DFT results

DFT (r2SCAN) run on Co2Pd5Ni4 (P2/m, #10), Al_Co, substituted fraction x = 1/6 finished: density of states within about 0.4 eV of the Fermi level = 0.969 states/eV per atom, spin polarisation near the Fermi level = -60.11 %, net spin moment of the cell = 22.58 μB, largest spin moment on one atom = 2.057 μB
DFT (r2SCAN) run on Ir3B2 (Fdd2), neutral B vacancy, 30-atom cell finished: mean outward shift of the defect site's first shell of neighbours = -0.039 Å, largest shift of a host atom = 0.107 Å
AM05 run on Fe3Pt4Ni2 (C2/m), (100) surface, 11.8 Å film finished: work function = 4.2 eV
DFT (r2SCAN) run on Pd3Au2Al (Cmmm, #65) finished: lattice constant a = 4.170 Å, lattice constant b = 12.48 Å, lattice constant c = 7.173 Å, density = 13.17 g/cm³, mean distance to the nearest neighbour = 2.669 Å, mean distance from Al to its 12 nearest neighbours = 2.743 Å
DFT (r2SCAN) run on CsK3Hf4Te8 (R3m, #160) finished: density of states within about 0.4 eV of the Fermi level = 0.473 states/eV per atom, energy of mixing from KHfTe2 and CsHfTe2 in the R3m structure = 10.28 meV/atom
r2SCAN+SOC run on LaNi6Ge4 (P-6m2, #187), Zn_Ge (9-fold site), substituted fraction x = 1/12 finished: density of states within about 0.4 eV of the Fermi level = 0.567 states/eV per atom
DFT (r2SCAN) run on RbK2BiI6 (R3), Sr substituting for K (site 1 of 2), 1 in 8 finished: net spin moment of the cell = 1 μB, largest spin moment on one atom = 0.171 μB
DFT (r2SCAN) run on CaMg2PAs (P3m1), neutral Ca interstitial, 30-atom cell finished: largest shift of a host atom = 0.243 Å
hybrid DFT (HSE06) run on (11-20)-oriented InAlPSb surface (R3m, #160), 6.3 Å thick film finished: theoretical band gap = 0.9 eV
hybrid DFT (HSE06) run on NbPd6Sb (P4/mmm, #123) finished: volume = 16 Å³/atom
hybrid DFT (HSE06) run on Ga6AlAsSb6 (R3m, #160), neutral O_i, cell size N_atoms = 42 finished: density of states within about 0.4 eV of the Fermi level = 0.103 states/eV per atom
DFT (r2SCAN) run on Zr2V3Ir (R-3m, #166) finished: bulk modulus = 187 GPa
DFT (PBEsol) run on (110)-oriented inverse Heusler Mn2CoGa surface, 4.0 Å thick film finished: theoretical band gap = 0.0 eV [observed: bulk Mn2CoGa (F-43m): band gap 0 eV (metallic, no gap)]
DFT-LDA run on (11-20)-oriented CaNbB4 surface (P6/mmm, #191), 6.2 Å thick film (remark: doubtful: it includes the strain energy of another functional's geometry) finished: surface energy = 3.2 J/m2
hybrid DFT (HSE06) run on Zr8Ge2C3N3 (P-3m1, #164), neutral V_C (site 2 of 2), cell size N_atoms = 48 finished: density of states within about 0.4 eV of the Fermi level = 0.292 states/eV per atom
PET-OMat-S (machine-learned potential) run on ordered PbS0.2Te0.8 (R-3m, #166) finished: shear modulus (Hill average) = 19.12 GPa, Young's modulus (Hill average) = 49.38 GPa, elastic constant C11 = 63.84 GPa, elastic constant C12 = 23.87 GPa, elastic constant C13 = 31.83 GPa, elastic constant C33 = 52.59 GPa
DD-PBE0 run on ZrMnIrGe (F-43m, #216) finished: theoretical band gap = 0.7 eV
hybrid DFT (HSE06) run on CaPt2AuO6 (C2/m, #12), Cl_O (3-fold site), substituted fraction x = 1/18 (remark: doubtful: it includes the strain energy of another functional's geometry) finished: substitution energy = 1.9 eV
BEEF-vdW run on LaPd7 (Fm-3m), neutral La vacancy, 32-atom cell, Pd-rich (remark: doubtful: it includes the strain energy of another functional's geometry) finished: formation energy = 0.6 eV
DFT (PBEsol) run on V2W (C2/m) finished: lattice constant a = 4.365 Å, lattice constant b = 3.041 Å, lattice constant c = 6.651 Å, density = 11.37 g/cm³, mean distance to the nearest neighbour = 2.544 Å, mean distance from W to its 14 nearest neighbours = 2.823 Å
DFT (r2SCAN) run on NbWAlC (P-3m1), Hg substituting for Al, 1 in 8 finished: substitution energy = 1.2 eV
DFT (r2SCAN) run on ScFeAl (Amm2, #38), neutral V_Sc (next to 5 Al, 7 Fe and 4 Sc), relative to the pure elements, supercell of 36 atoms finished: formation energy = 3.0 eV
hybrid DFT (HSE06) run on Ga2Al3P4As (Imm2, #44) finished: formation energy = -0.6 eV/atom
DFT (PBEsol) run on La3YNi4O10 (Pm, #6) finished: transverse speed of sound in a polycrystal = 3.008 km/s, elastic Debye temperature = 432.8 K
DFT-LDA run on (110)-oriented Y5Cu4Ga surface (P4/mmm, #123), 7.3 Å thick film finished: work function = 3.6 eV
DFT-LDA run on YZr5N6 (C2/m), (010) surface, 4.9 Å film finished: density of states within about 0.2 eV of the Fermi level = 0.614 states/eV per atom
MACE-MPA-0 (machine-learned potential) run on BaCaSnAsP (Cmc21, #36) finished: volume = 30 Å³/atom
TASK run on W2RuNi (P4/mmm, #123), Ir_Ru, substituted fraction x = 1/8 finished: density of states within about 0.4 eV of the Fermi level = 0.527 states/eV per atom
rev-vdW-DF2 run on Ga4Al4TeSe3S4 (P3m1, #156) finished: formation energy = -0.7 eV/atom
PET-MAD-S 1.6 (machine-learned potential) run on Ba2PtSi (R3m, #160), neutral V_Si, relative to the pure elements, supercell of 28 atoms finished: formation energy = 1.1 eV
CAM-B3LYP run on 1T-HfS2 (P-3m1, #164), Mn_Hf, substituted fraction x = 1/9 finished: theoretical widest gap near the Fermi level = 3.608 eV, theoretical gap between filled and empty levels = 3.608 eV, net spin moment of the cell = 3 μB, largest spin moment on one atom = 3.462 μB [observed: undoped HfS2 (1T, CdI2-type, P-3m1): band gap 1.99 eV (300 K, optical absorption)]
HLE17 run on wolframite-type MgMoO4 (P2/c), Zr substituting for Mo, 12.5% Zr finished: net spin moment of the cell = 1.97 μB, largest spin moment on one atom = 0.441 μB